Calculated properties

At the SevenNet-l3i5 (machine-learned potential) level, orthorhombic CoFe3PdNi3 (Imm2) shows a volume of 12 Å³/atom.
At the WC level, orthorhombic Ba2ScNbO6 (Amm2) shows an electron effective mass of 1.03 m_e.
At the PBEsol level, Hg8SeTe7 (Pmm2) (+2.4% biaxial strain in the (001) plane) shows an energy relative to the unstrained cell of 4.047 meV/atom and a mean in-plane stress, positive in tension of 0.830 GPa.
At the r²SCAN level, triclinic Cu2HgSnS2Se2 (P1) shows a formation energy of -0.3 eV/atom.
At the HISS level, tetragonal CuY2PSe2 (I-4m2) shows a computed smallest direct gap of 2.490 eV.
At the PBEsol level, monoclinic Pt3Ni3Ge4 (Cm) shows a volume of 14 Å³/atom.
According to HSE06+D3(BJ), monoclinic ordered Hf0.5Ti0.5Se2 (C2) has a computed smallest direct gap of 0.597 eV.
According to PBEsol, Hf3Zr2MnGaSb2 (Amm2) (spins alternating (100) planes) has a volume of 20 Å³/atom.
At the r²SCAN level, monoclinic K2V6O13 (C2/m) shows a magnetic moment of 0.3 μB/atom.
According to LDA, monoclinic Ga2STe2 (C2/m) has a hole mass (harmonic mean over directions) of 0.389 m_e.
At the HSE06 level, tetragonal WMn2Ge (P4/mmm) (+0.75% biaxial strain in the (001) plane) shows a density of states within about 0.2 eV of the Fermi level of 0.146 states/eV per atom.
According to PBEsol, tetragonal ordered CoNiGe0.5Si0.5 (P4mm) has a magnetic moment of 0.1 μB/atom.
At the LDA level, orthorhombic Ti2CoAl3 (Cmmm) (remark: doubtful) shows a formation energy of -0.4 eV/atom.
At the SCAN+rVV10 level, PbSiO3 (P2/c) shows a volume of 15 Å³/atom. In experiments on it, the volume is 14.79 Å³/atom (diffraction).
At the HSE06 level, La3YAl2O9 (P3m1) shows a formation energy of -3.1 eV/atom.
At the optB88-vdW level, trigonal ordered Mg0.2Hg0.8S (P3m1) (P3m1 order with 20% unlike pairs) (remark: doubtful: it includes the strain energy of another functional's geometry) shows a formation energy of -0.6 eV/atom.
At the PBEsol level, orthorhombic Ni3S2 (Cmcm) shows a volume of 12 Å³/atom. In the lab, Ni3S2 (R32) shows a volume of 13.60 Å³/atom (diffraction).
At the MACE-MPA-0 (machine-learned potential) level, rhombohedral Ti3VMoN5 (R3m) shows a bulk modulus of 257 GPa.
At the vdW-DF-cx level, orthorhombic TaAlGe (Cmcm) (remark: doubtful: it includes the strain energy of another functional's geometry) shows a formation energy of -0.2 eV/atom.
At the WC level, C15 ZrCr2 (Fd-3m) shows a volume of 15 Å³/atom. Measurements on ZrCr2 (Fd-3m) find a volume of 15.65 Å³/atom (diffraction).
At the PBEsol level, rhombohedral Pb2CoTeO6 (R-3) (+3.6% uniaxial strain along [0001]) shows a largest spin moment on one atom of 2.540 μB, an energy relative to the unstrained cell of 8.147 meV/atom and a uniaxial stress, positive in tension of 5.829 GPa. Measurements on unstrained Pb2CoTeO6 (monoclinic ordered double perovskite, P21/c) find an ordered moment of 2.43 μB (for Co, 5 K, neutron powder diffraction).
According to PET-OMAD-S (machine-learned potential), tetragonal CaZrN2 (I41/amd) has a formation energy of -1.6 eV/atom.
At the PBEsol level, monoclinic Ba2Zn2PAsO (Cm) shows a computed smallest direct gap of 0.779 eV.
At the r²SCAN level, monoclinic Fe6InGa3Al2 (Cm) shows a magnetic moment of 1.2 μB/atom.